Calculated properties

crystal  symmetry  case  functional  result  measured
Lu2Co3Si5  C2/c  -  r2SCAN  calculated bandgap energy 0.00 eV  -
TlBa2Cr2F11  I4/mmm  -  r²SCAN+U  total magnetic moment per atom 0.00 μB per atom  -
Tm2Ni3In5  Cmc2_1, no. 36  (111) slab, no spin  r2SCAN  E_surf 1.24 J/m²  -
Dy2V2O7  Fd-3m, no. 227  (110) slab  r2SCAN  E_surf 1.17 J/m²  -
ordered Hg0.25Cd0.75Se  P-43m, no. 215  -  HSE06  calculated min. direct gap 1.06 eV; calculated band-gap energy (incl. SOC) 0.93 eV  -
Mn5Os3  Cmmm, no. 65  -  r2SCAN  modulus of rigidity 108 GPa; Young's modulus (Y) 271 GPa  -
TbNi12B6  R-3m  -  r2SCAN  formation energy per atom -0.40 eV per atom  -
PdAu3  I4/mmm, no. 139  -  r2SCAN  V/N 16.8 Å³/atom  -
V4Zn5  I4/mmm, no. 139  -  r2SCAN  V/N 13.7 Å³/atom  volume 14.22 Å³/atom (diffraction)
hydrazinium nickel sulfate  P-1, no. 2  (010) slab  r²SCAN+rVV10  E_surf 0.46 J/m²  -
Al2BiP  I-42d, no. 122  -  HSE06  calculated min. direct gap 1.45 eV  -
Hf2ZrN4  Cmcm, no. 63  -  HSE06  calculated bandgap energy 0.75 eV  -